First-principles data

| Compound | Symmetry | System | Method | Remark | Result | lab value |
|---|---|---|---|---|---|---|
| FeLiK2F6 | P-3m1 | - | PBE+U | - | softest optical mode frequency at q = 0 (negative if unstable) -28.15 1/cm | - |
| ordered SnS0.25Se0.75 | Pmm2 | in the unit cell of Zn4SSe3 | optB88-vdW | - | DOS within ~0.2 eV of EF 0.438 states/eV per atom | - |
| ordered Sn0.25Si0.75 | R3m | - | PET-OMAD-S (machine-learned potential) | - | mean atomic volume 23.3 A^3/atom | - |
| Nb (columbium) | Im-3m | - | DFT (PBE) | - | bulk elastic modulus 171 GPa | bulk modulus = 170.7 GPa (298 K, ultrasonic pulse superposition) |
| ZrS2 (zirconium disulphide) | - | nanosheet, uniaxially strained by +0.75% along a shortest lattice vector | HSE06 hybrid DFT | - | computed bandgap 1.86 eV | - |
| SnCd3Te4 | I4/mmm | - | DFT (PBE) | - | DOS within ~0.4 eV of EF 0.253 states/eV per atom | - |
| NiMnP | P-62m | -1.5% isotropic strain within the (0001) plane | DFT-LDA | - | mean atomic volume 10.5 A^3/atom | - |
| NiFe3B2 | Cmcm | - | PET-OMat-S (machine-learned potential) | - | E_form -0.28 eV atom⁻¹ | - |
| Pt2CoFe3 | P3m1 | - | EAM (force field) | - | softest optical mode frequency at q = 0 (negative if unstable) 48.13 1/cm | - |
| alpha-nickel sulphide | P63/mmc | +3.6% shear, axes [11-20] and [1-100] | CHGNet 0.3.0 (machine-learned potential) | without LO-TO splitting | ω_max(Γ) 187 1/cm | unstrained NiS (R3m): highest zone-centre phonon = 370 cm⁻¹ (Raman) |
| In4YN5 | I4/m | - | DFT-LDA | - | computed smallest direct gap 0.752 eV | - |
| goethite (HFeO2) | Pnma | +0.5% axial strain in the [100] direction | DFT (PBE) | - | net spin moment 0.00 μB/atom | - |
| Al5GaN6 | R3 | - | SevenNet-l3i5+D3(BJ) (machine-learned potential) | - | bulk elastic modulus 200 GPa | - |
| beta-pyrochlore Os2CsO6 | - | +3% biaxial strain parallel to (001), zero out-of-plane strain | PET-OMAD-S (machine-learned potential) | - | strain energy 24.55 meV/atom; average in-plane normal stress (+ tensile, − compressive) 8.461 GPa | - |
| scacchite (MnCl2) | R-3m | - | LDA+U | not the ground state | maximum local spin moment 4.561 μ_B | - |
| K2MgHfO4 | C2/m | +1% uniaxial strain along [001] | DFT (PBEsol) | - | mean atomic volume 13.4 A^3/atom | - |
| MoW2 | P-3m1 | +1.5% isotropic strain within the (0001) plane | PET-MAD-S 1.6 (machine-learned potential) | - | strain energy 8.661 meV/atom; average in-plane normal stress (+ tensile, − compressive) 5.809 GPa | - |
| MnCo2Fe3 | P4/mmm | - | DFT (PBE) | - | E_form 0.01 eV atom⁻¹ | - |
| GaCuSi | P-43m | - | DFT (PBE) | - | mean atomic volume 16.3 A^3/atom | - |
| YSc2P3 | P4/mmm | - | DFT-LDA | - | E_form -1.59 eV atom⁻¹ | - |
| Cu2NI | P-4m2 | - | DFT (PBE) | - | theoretical density 5.537 g/cm^3; mean distance to the closest neighbouring atom 2.151 angstrom; unit-cell edge length a 3.681 angstrom; c-axis lattice parameter 5.932 angstrom; average of the 4 shortest interatomic distances from the I site 3.070 angstrom | - |
| anatase-type zirconium(IV) oxide | I41/amd | +0.5% axial strain in the [001] direction | DFT-LDA | - | average high-frequency dielectric constant 4.473; orientationally averaged refractive index in the long-wavelength limit 2.115; birefringence (ne − no) -0.048 | unstrained ZrO2 (phase not stated): electronic permittivity = 4.8 (refractive index squared), refractive index = 2.13, size of the birefringence = 0.07 |
| cubic double perovskite barium yttrium niobate | - | +1.5% isotropic strain within the (001) plane | r2SCAN meta-GGA | - | mean atomic volume 15.5 A^3/atom | unstrained Ba2YNbO6 (Fm-3m): volume = 14.99 Å³/atom (diffraction) |
| ordered Al0.5Ga0.5N | R-3m | in the unit cell of ScGaN2 | DFT (PBE) | doubtful | average high-frequency dielectric constant 8.180; orientationally averaged refractive index in the long-wavelength limit 2.860 | Al0.5Ga0.5N (alloy, P63mc): electronic permittivity = 4.4 (film, in the basal plane, infrared ellipsometry) |